NaC5H2O5N3·2H2O (P21/m): theory against experiment

Volume: expt.: 10.46 Å³/atom (295 K, diffraction) | calculated: r2SCAN+rVV10 9.58 Å³/atom; HSE 11.44 Å³/atom